First-principles data

Calculations on tetragonal AgTl<sub>2</sub>AsTe<sub>2</sub> [No. 119] with PBEsol yield an average volume per atom of 33 Å³/atom.
Calculations on trigonal MgYAlPb<sub>2</sub> [No. 156] with LDA yield an average volume per atom of 26 Å³/atom.
Calculations on orthorhombic HfTi<sub>2</sub>Fe [No. 71] with PBEsol yield a lowest zone-center optical phonon frequency (negative if imaginary) of 105.1 cm⁻¹.
Calculations on orthorhombic AlCoRhNi [No. 47] with PBEsol yield a ν<sub>H</sub> of 0.342, a v<sub>L</sub> (polycrystal) of 5.855 km s⁻¹, a v<sub>t</sub> (polycrystal) of 2.871 km s⁻¹ and a Debye characteristic temperature from elastic data of 420.2 K.
With PBEsol, we obtain for alpha-SnS [Pnma] (remark: doubtful: it relaxed to a cell whose proportions differ from the given one's by over 8%) an average volume per atom of 23 Å³/atom. Experiment gives SnS (Pnma) a volume of 24.54 Å³/atom (diffraction).
With SCAN, we obtain for Cd2Zn2STe3 [P3m1] a formation enthalpy of -0.5 eV atom⁻¹.
Calculations on rhombohedral Mg<sub>3</sub>Zn<sub>4</sub>Se<sub>7</sub> [No. 146] with PBEsol yield a Debye characteristic temperature from elastic data of 254.4 K.
With r2SCAN, we obtain for A15 Ta<sub>3</sub>Au [No. 223] (+0.5% uniaxial strain along [001]) an electronic density of states near the Fermi level (within about 0.2 eV) of 1.386 states/eV per atom, an energy relative to the unstrained structure of 0.456 meV/atom and a uniaxial stress (+ tensile, − compressive) of 1.756 GPa.